DFT results

With LDA, we obtain for Al3Co(111) surface (Pm-3m) (10.8 Å thick film) a work function of 4.45 eV.
Calculations on V substituting for Fe in FeAu7 (I4/mmm) (1 in 4) with PBEsol yield a density of states within about 0.4 eV of the Fermi level of 0.737 states/eV per atom, a spin polarisation near the Fermi level of 28.00 %, a net spin moment of the cell of 0.228 μB and a largest spin moment on one atom of 3.120 μB.
Calculations on a neutral Y-on-Ta antisite defect in M'-yttrium tantalate (P2/c) (24-atom supercell, referenced to the pure elements) with RPBE (remark: doubtful: it includes the strain energy of another functional's geometry) yield a defect formation energy of 4.22 eV.
Calculations on InGaS3(11-20) surface (R3c) (12.7 Å thick film) with r2SCAN (remark: doubtful: the cells may differ in a second way, such as a distortion that only some of them made, so their differences needn't come from the stated change) yield a calculated band gap of 1.83 eV. When bulk InGaS3 (P61) is measured, the band gap is 2.73 eV (imaging spectroscopic ellipsometry).
Calculations on gamma''-iron mononitride(110) surface (7.5 Å thick film) with r2SCAN (remark: doubtful: it includes the strain energy of another functional's geometry) yield a surface energy of 1.79 J/m².
With PBEsol, we obtain for TiVO4(010) surface (Cmmm) (13.0 Å thick film) a density of states within about 0.2 eV of the Fermi level of 0.372 states/eV per atom, a spin polarisation near the Fermi level of 99.58 % and a largest spin moment on one atom of 1.067 μB.
Calculations on Ta2NbSi6 (C222) with PBEsol yield a density of states within about 0.2 eV of the Fermi level of 0.374 states/eV per atom.
With PBEsol, we obtain for a neutral vacancy on the C sublattice (next to 4 Hf and 2 Ta) in Hf4TaC5 (I4/m) (30-atom supercell, referenced to the pure elements) a defect formation energy of 1.08 eV.
Calculations on a neutral Ga-on-P antisite defect (site 2 of 3) in ordered In0.6Ga0.4P0.6As0.4 (Imm2) (30-atom supercell, referenced to the pure elements) with PBEsol (remark: doubtful: it includes the strain energy of another functional's geometry) yield a defect formation energy of 2.27 eV.
Calculations on Sn4S5Te2Se (Pm) with PBE+D3(BJ) yield a density of states within about 0.4 eV of the Fermi level of 0.202 states/eV per atom and an energy of mixing from Sn4S5Se3 and Sn4S5Te3 in the Pm structure of 4.926 meV/atom.
With r2SCAN, we obtain for MnSb4 (P-1) a density of states within about 0.4 eV of the Fermi level of 0.424 states/eV per atom, a spin polarisation near the Fermi level of -13.11 % and a largest spin moment on one atom of 3.133 μB.
Calculations on a two-dimensional (2D) nanosheet of iridium(III) bromide (C2/m) (2-layer slab) with r²SCAN+D3(BJ) yield an electron affinity of 4.00 eV.
Calculations on ordered Sn0.25Si0.75(11-20) surface (R3m) (film thickness: 6.1 Å, termination: H) with PBEsol yield an ionization potential of 4.70 eV.
Calculations on Sb substituting for Sn in Nb6InSn (Pm-3) (1 in 4) with PBEsol (remark: doubtful: the average over energy may be far from the value at the Fermi level itself, and can even change the other way) yield a density of states within about 0.4 eV of the Fermi level of 1.163 states/eV per atom.
Calculations on zinc blende indium antimonide(110) surface (6.9 Å thick film) with LDA yield an electron affinity of 4.53 eV. In experiments on the (110) surface of InSb (F-43m), the electron affinity is 4.59 eV (single crystal, (110) face, photoelectric threshold minus gap).
Calculations on ordered CdTe0.5Se0.5 (Cm) with Stillinger-Weber (force field) yield a volume of 30.7 Å³ per atom.
With r2SCAN, we obtain for InGa2P2As (Cm) a calculated band gap of 1.30 eV.
With PBE, we obtain for Cs2AgTaS4 (Fddd) a volume of 34.0 Å³ per atom. In the lab, it shows a volume of 32.40 Å³/atom (diffraction).
Calculations on ordered Ta0.5Nb0.5C(110) surface (P4/mmm) (8.9 Å thick film) with LDA (remark: doubtful) yield a density of states within about 0.2 eV of the Fermi level of 0.426 states/eV per atom.
With rev-vdW-DF2, we obtain for a neutral Se vacancy (next to 3 W) in TaWSe4 (P-6m2) (24-atom cell, from the pure elements) a defect formation energy of 3.45 eV.
Calculations on a neutral Se-on-Mo antisite defect (next to 6 S) in MoSSe (P-6m2) (24 atoms/cell) with PBE+D3(BJ) yield a mean outward shift of the defect site's first shell of neighbours of 0.084 Å and a largest shift of a host atom of 0.126 Å.
With PBE, we obtain for Cs2PdI2F4(100) surface (C2/m) (8.8 Å thick film) an ionization potential of 6.17 eV.
With PBE+D3(BJ), we obtain for spodumene (LiAlSi2O6) a calculated band gap of 5.36 eV.
Calculations on a neutral vacancy on the Ga sublattice in GaAlO3 (R32) (40 atoms/cell) with r²SCAN+D4 yield a net spin moment of the cell of 3 μB and a largest spin moment on one atom of 0.538 μB.
With PW91, we obtain for L10 AgAu (P4/mmm) a density of states within about 0.4 eV of the Fermi level of 0.278 states/eV per atom.
With PBE, we obtain for CsRbPtI6 (F-43m) a volume of 44.7 Å³ per atom.
Calculations on AuIn4 (Ccce) with SevenNet-0 (machine-learned potential) yield an energy of formation of -0.13 eV per atom.
With PBEsol, we obtain for TiTaSi4 (Amm2) a density of states within about 0.2 eV of the Fermi level of 0.429 states/eV per atom.
Calculations on a neutral W-on-Te antisite defect (site 2 of 3) in ordered W0.5Mo0.5S0.5Te1.5 (P3m1) (24 atoms/cell) with HSEsol yield a calculated widest gap near the Fermi level of 0.341 eV and a calculated gap between filled and empty levels of 0.258 eV.
Calculations on Ti3Sn (Cmcm) with PET-OMAD-S (machine-learned potential) yield an energy of formation of -0.35 eV per atom.
With SevenNet-l3i5 (machine-learned potential), we obtain for the (110) surface of fluorite-type CoSi2 (Fm-3m) (7.5 Å film) a surface energy of 1.60 J/m².
With PBEsol, we obtain for As substituting for P in GaAlPSb (R3m) (1 in 7) a density of states within about 0.4 eV of the Fermi level of 0.053 states/eV per atom.